Relaxed structures from a DFT study of 2H-MoSe2 (P63/mmc) with O on 1% of the Se sites (3.2×10²⁰ cm⁻³); bulk layered crystal, periodic array of neutral dopants, at the undoped r2SCAN+rVV10 lattice

They can include metastable forms, forms that only their symmetry keeps from distorting, and reference structures, such as a clean host or a free molecule. Many lattices were held, and may come from another functional.

A doped cell (50 Mo, 1 O and 99 Se atoms), relaxed in r2SCAN+rVV10 on the undoped crystal's lattice:
150
Lattice="0 0 -13.0926 8.2634 -14.3126 0 -16.5267 0 0" pbc="T T T"
Se -6.607 -13.36 -11.472
Se -3.307 -13.357 -11.475
Se 0 -13.356 -11.478
Se 3.307 -13.357 -11.475
Se 6.607 -13.36 -11.472
Se -8.263 -10.492 -11.472
Se -4.959 -10.497 -11.474
Se -1.653 -10.495 -11.477
Se 1.653 -10.495 -11.477
Se 4.959 -10.497 -11.474
Se -9.917 -7.636 -11.475
Se -6.61 -7.636 -11.475
Se -3.305 -7.634 -11.477
Se 0 -7.633 -11.48
Se 3.305 -7.634 -11.477
Se -11.57 -4.772 -11.478
Se -8.263 -4.773 -11.478
Se -4.956 -4.772 -11.478
Se -1.652 -4.771 -11.477
Se 1.652 -4.771 -11.477
Se -13.224 -1.908 -11.475
Se -9.918 -1.907 -11.478
Se -6.609 -1.907 -11.478
Se -3.303 -1.908 -11.475
Se 0 -1.907 -11.474
Mo -8.263 -12.404 -9.82
Mo -4.959 -12.404 -9.812
Mo -1.653 -12.403 -9.816
Mo 1.653 -12.403 -9.816
Mo 4.959 -12.404 -9.812
Mo -9.916 -9.543 -9.812
Mo -6.611 -9.543 -9.812
Mo -3.306 -9.542 -9.816
Mo 0 -9.541 -9.818
Mo 3.306 -9.542 -9.816
Mo -11.569 -6.68 -9.816
Mo -8.263 -6.68 -9.816
Mo -4.957 -6.68 -9.816
Mo -1.652 -6.68 -9.818
Mo 1.652 -6.68 -9.818
Mo -13.222 -3.817 -9.816
Mo -9.917 -3.817 -9.819
Mo -6.61 -3.817 -9.819
Mo -3.304 -3.817 -9.816
Mo 0 -3.816 -9.816
Mo -14.875 -0.953 -9.812
Mo -11.57 -0.954 -9.816
Mo -8.263 -0.953 -9.819
Mo -4.957 -0.954 -9.816
Mo -1.652 -0.953 -9.812
Se -6.617 -13.355 -8.153
Se -3.306 -13.358 -8.155
Se 0 -13.358 -8.157
Se 3.306 -13.358 -8.155
Se 6.617 -13.355 -8.153
Se -8.263 -10.503 -8.153
Se -4.958 -10.496 -8.153
Se -1.652 -10.494 -8.157
Se 1.652 -10.494 -8.157
Se 4.958 -10.496 -8.153
Se -9.916 -7.634 -8.155
Se -6.61 -7.634 -8.155
Se -3.304 -7.634 -8.157
Se 0 -7.633 -8.158
Se 3.304 -7.634 -8.157
Se -11.569 -4.771 -8.157
Se -8.263 -4.771 -8.159
Se -4.957 -4.771 -8.157
Se -1.652 -4.772 -8.157
Se 1.652 -4.772 -8.157
Se -13.222 -1.908 -8.155
Se -9.916 -1.908 -8.159
Se -6.611 -1.908 -8.159
Se -3.304 -1.908 -8.155
Se 0 -1.908 -8.153
Se -8.263 -6.695 -4.95
Se -9.918 -3.818 -4.953
Se -6.608 -3.818 -4.953
Se -8.263 -0.951 -4.953
Se -11.582 -0.946 -4.95
Se -4.944 -0.946 -4.95
Se -5.046 -12.411 -4.917
Se -1.671 -12.405 -4.943
Se 1.671 -12.405 -4.943
Se 5.046 -12.411 -4.917
Se -9.867 -9.615 -4.917
Se -6.66 -9.615 -4.917
Se -3.328 -9.555 -4.935
Se 3.328 -9.555 -4.935
Se 0 -9.546 -4.938
Se -11.558 -6.695 -4.943
Se -4.968 -6.695 -4.943
Se -1.656 -6.677 -4.938
Se 1.656 -6.677 -4.938
Se -13.23 -3.8 -4.943
Se -3.297 -3.8 -4.943
Se 0 -3.79 -4.935
Se -14.913 -0.875 -4.917
Se -1.614 -0.875 -4.917
O -8.263 -12.404 -4.247
Mo -3.328 -13.362 -3.284
Mo 0 -13.358 -3.292
Mo 3.328 -13.362 -3.284
Mo -4.978 -10.507 -3.262
Mo -1.662 -10.499 -3.282
Mo 1.662 -10.499 -3.282
Mo 4.978 -10.507 -3.262
Mo -9.901 -7.651 -3.284
Mo -6.625 -7.651 -3.284
Mo -3.313 -7.64 -3.282
Mo 0 -7.633 -3.281
Mo 3.313 -7.64 -3.282
Mo -11.569 -4.771 -3.292
Mo -8.263 -4.775 -3.295
Mo -4.958 -4.771 -3.292
Mo -1.651 -4.761 -3.282
Mo 1.651 -4.761 -3.282
Mo -13.23 -1.887 -3.284
Mo -9.919 -1.906 -3.295
Mo -6.607 -1.906 -3.295
Mo -3.297 -1.887 -3.284
Mo 0 -1.885 -3.262
Mo -6.715 -13.298 -3.212
Mo 6.715 -13.298 -3.212
Mo -8.263 -10.617 -3.212
Se -4.973 -12.419 -1.606
Se -1.659 -12.411 -1.629
Se 1.659 -12.411 -1.629
Se 4.973 -12.419 -1.606
Se -9.896 -9.547 -1.606
Se -6.631 -9.547 -1.606
Se -3.311 -9.545 -1.615
Se 0 -9.546 -1.624
Se 3.311 -9.545 -1.615
Se -11.56 -6.682 -1.629
Se -8.263 -6.678 -1.628
Se -4.967 -6.682 -1.629
Se -1.656 -6.677 -1.624
Se 1.656 -6.677 -1.624
Se -13.219 -3.808 -1.629
Se -9.915 -3.816 -1.636
Se -6.612 -3.816 -1.636
Se -3.308 -3.808 -1.629
Se 0 -3.81 -1.615
Se -11.568 -0.955 -1.628
Se -8.263 -0.955 -1.636
Se -4.959 -0.955 -1.628
Se -14.869 -0.934 -1.606
Se -1.658 -0.934 -1.606
Se -8.263 -12.404 -1.414
